Calculated properties

GeS2 (P42/nmc) by r2SCAN+D4 => atomic volume 22.4 Å3/atom [measured: GeS2 (I-42d): volume 22.88 Å³/atom (diffraction)]
LiAu3Sn4 (P6_3mc, hexagonal) by r²SCAN => atomic volume 22.9 Å3/atom [measured: volume 22.36 Å³/atom (diffraction)]
Mg3MnNi8 (R3m, rhombohedral) by r²SCAN => atomic volume 12.6 Å3/atom
NdTaO4 (P21/c) by HSE06 => atomic volume 13.2 Å3/atom [measured: NdTaO4 (C2/c): volume 13.06 Å³/atom (diffraction)]
Pr3InO (Pm-3m, cubic) by r2SCAN+rVV10 => atomic volume 25.0 Å3/atom [measured: volume 24.73 Å³/atom (120 K, diffraction)]
HoPt (Pnma, orthorhombic) by r²SCAN => atomic volume 21.5 Å3/atom
RaMnS2 (Cmcm) by r2SCAN+rVV10 => atomic volume 26.2 Å3/atom
AuAlO2 (R-3m) by r²SCAN => atomic volume 11.1 Å3/atom
Sb3AsS6 (Pmc21) by HSE06+D3 => atomic volume 22.3 Å3/atom
NbWB3 (Cmcm, orthorhombic) by r²SCAN => atomic volume 9.7 Å3/atom
Zn2Mo3O8 (P6_3mc, hexagonal) by r2SCAN+U => atomic volume 11.0 Å3/atom [measured: volume 11.03 Å³/atom (293 K, diffraction)]
RbZnCl3 (Cmc2_1, orthorhombic) by r2SCAN+rVV10 => atomic volume 27.4 Å3/atom
Mg2Si2AsP3 (C2, monoclinic) by r²SCAN => atomic volume 21.4 Å3/atom
BaTe2O6 (Cmcm, orthorhombic) by r2SCAN+rVV10 => atomic volume 14.5 Å3/atom
YRu2 (P6_3/mmc, hexagonal) by r²SCAN => atomic volume 17.6 Å3/atom
MgZr8 (Cmcm, orthorhombic) by r²SCAN => atomic volume 23.2 Å3/atom
SiSe (silicon monoselenide) (Pnma, orthorhombic) by r2SCAN+rVV10 => atomic volume 21.9 Å3/atom
Y4GeTe3 (Cmmm, orthorhombic) by r²SCAN => atomic volume 28.6 Å3/atom
RbYAs4O12 (C2/c, monoclinic) by r2SCAN+rVV10 => atomic volume 14.1 Å3/atom
ZrTiC (C2/m, monoclinic) by r²SCAN => atomic volume 15.2 Å3/atom
SrGa4O7 (C2/c, monoclinic) by r2SCAN+rVV10 => atomic volume 14.1 Å3/atom [measured: volume 14.11 Å³/atom (diffraction)]
Th2Rh2Cd (P4/mbm, tetragonal) by rev-vdW-DF2 => atomic volume 22.5 Å3/atom
BiTaO4 (Pnna) by r2SCAN+rVV10 => atomic volume 13.7 Å3/atom [measured: volume 13.72 Å³/atom (diffraction)]
Hf2Ti2C3 (R-3m, rhombohedral) by r²SCAN => atomic volume 13.0 Å3/atom